Computed values

TaAc2LiO6 [P2_1/c] by DFT-HSE06 => mean atomic volume 14 Å^3/atom
beta-K2CO3 [C2/c] by DFT-r2SCAN => mean atomic volume 16 Å^3/atom [expt.: K2CO3 (P21/c): volume 15.66 Å³/atom (diffraction)]